Calculated properties

crystal  space group  case  method  remark  result  measured
beta-trisilicon tetranitride  -  C atom occupying a N lattice site (C_N) (site 1 of 2), 1 in 16  HSE06@PBE  -  calculated widest gap near the Fermi level 2.495 eV; calculated gap between filled and empty levels 1.679 eV; net spin moment of the cell 1 μB; largest spin moment on one atom 0.227 μB  undoped Si3N4 (amorphous): band gap = 5.0 eV (approximate value)
MoSeTe  #187  -  DFT-PBE  -  calculated widest gap near the Fermi level 0.576 eV; calculated gap between filled and empty levels 0.576 eV  -
hafnium zirconate  #88  neutral Hf vacancy (V_Hf), 24-atom cell  DFT-PBE  -  calculated widest gap near the Fermi level 4.329 eV; calculated gap between filled and empty levels 0.000 eV  -
rutile TiO2  P42/mnm  F substituting for O, 1 in 16  HSEsol  -  calculated widest gap near the Fermi level 2.964 eV; calculated gap between filled and empty levels 0.000 eV; largest spin moment on one atom 0.160 μB  undoped TiO2 (rutile, P42/mnm): band gap = 3.03 eV
In2ScGaO6  #146  Hg atom occupying an In lattice site (Hg_In) (site 2 of 2), 1 in 8  DFT-PBEsol  -  calculated widest gap near the Fermi level 1.827 eV; calculated gap between filled and empty levels 0.000 eV  -
antimony tritelluride  -  Bi atom occupying a Te lattice site (Bi_Te) (6-fold site) in a sheet, under -0.5% of biaxial strain in its plane, 8.33% Bi  PW91  -  calculated widest gap near the Fermi level 0.653 eV; calculated gap between filled and empty levels 0.000 eV  -
yttrium monoaluminate  #155  Ge atom occupying an Al lattice site (Ge_Al), 1 in 8  HSE06@PBE  -  calculated widest gap near the Fermi level 2.530 eV; calculated gap between filled and empty levels 1.219 eV; net spin moment of the cell 0.999 μB; largest spin moment on one atom 0.229 μB  -
YSc4N5  #166  Si atom occupying a N lattice site (Si_N) (site 1 of 3), 1 in 15  HSE03  -  calculated widest gap near the Fermi level 0.425 eV; calculated gap between filled and empty levels 0.000 eV  -
AlSc4N5  #166  neutral Al vacancy (V_Al), 40-atom cell  HSE03  doubtful: the moment doesn't fit the electron count, so bands are partly filled on this k-mesh  calculated widest gap near the Fermi level 0.663 eV; calculated gap between filled and empty levels 0.000 eV; net spin moment of the cell 2.254 μB; largest spin moment on one atom 0.322 μB  -
MgZn3O4  #121  -  DFT-r2SCAN  -  calculated widest gap near the Fermi level 1.749 eV; calculated gap between filled and empty levels 1.749 eV  MgZn3O4 (alloy, P63mc): band gap = 3.83 eV (film, optical absorption)
MgZnO2  #160  neutral Mg vacancy (V_Mg), 28-atom cell  DFT-PBEsol  -  calculated widest gap near the Fermi level 1.843 eV; calculated gap between filled and empty levels 0.000 eV  Mg0.5Zn0.5O (alloy): band gap = 4.5 eV (film)
K4ZnP2  #166  Ag atom occupying a Zn lattice site (Ag_Zn), under +3% of biaxial strain in the (0001) plane (on the ordered crystal's own axes), 1 in 4  DFT-r2SCAN  -  calculated widest gap near the Fermi level 1.042 eV; calculated gap between filled and empty levels 0.000 eV  -